First-principles data

Formula & Symmetry & Case & Functional & Result & measured \\
\hline
ordered Ti0.5Hf0.5B & Amm2, orthorhombic & - & SevenNet-l3i5 (machine-learned potential) & lowest optical phonon frequency at Γ (imaginary shown as negative) 186.7 cm-1 & - \\
kesterite Cu2ZnSnS4 & - & -1.2% (001) biaxial strain & PBEsol & lowest optical phonon frequency at Γ (imaginary shown as negative) 77.15 cm-1; κ_l,avg (300 K) 13.17 W/m-K; lattice thermal conductivity perpendicular to the c axis at room temperature 13.01 W/m-K; c-axis κ_lat at room temperature 13.48 W/m-K; direction-averaged lattice contribution to the thermal conductivity at room temperature with every element isotopically pure 13.46 W/m-K & unstrained Cu2ZnSnS4 (I-4): thermal conductivity = 5.1 W/(m K) (single crystal, 295 K, 3-omega method), thermal conductivity = 4.72 W/(m K) (300 K) \\
ordered Mg2.5Cd0.5Zn2Sn & I4/mmm, tetragonal & - & PBEsol & lowest optical phonon frequency at Γ (imaginary shown as negative) 30.88 cm-1 & - \\
LiIrTe2 & P-3m1, trigonal & shear strain of +4.5% between the [11-20] and [1-100] directions & LDA & lowest optical phonon frequency at Γ (imaginary shown as negative) 145.2 cm-1 & - \\